DFT results

Formula; Space group; Case; Functional; Result; observed
Ga2TeSe; Ima2, orthorhombic; +3% biaxial strain in the (001) plane, other dimensions held; GW (G0W0 from HSE06); theoretical Eg^dir 0.891 eV; GaTe0.5Se0.5 (alloy, monoclinic, C2/m): band gap = 1.8 eV (nanostructure, photoluminescence)
Hf5Ir; Cmmm; at 4 GPa; r²SCAN; density of states N(E) averaged over approximately EF ± 0.2 eV 1.110 states/eV per atom; -
Sn; R-3m, rhombohedral; -; HSE; "density of states N(E) averaged over approximately EF ± 0.2 eV 0.507 states/eV per atom; average vF 13.49 10⁵ m/s"; -
Zr6GeSb; Pm-3, cubic; -; optB88-vdW; theoretical band gap 0.00 eV; -